Simulation summary

compound, space group, experiment, functional, result
Ba2SrAsN, Cmcm, -, r²SCAN, CBM effective mass 0.40 m_e
wurtzite ZnSe, P63mc, ZnSe (F-43m): formation enthalpy = -164 kJ/mol (experimental value from handbooks), HSE06, formation energy -0.9 eV/atom
Na2LiBe2F7, P-421m, -, r²SCAN, optical dielectric constant calculated with r2SCAN 1.78
wolframite-type magnesium tungsten oxide, P2/c, "band gap = 4.06 eV (wolframite, direct, optical absorption)", HSE06, computed E_g (direct) 4.84 eV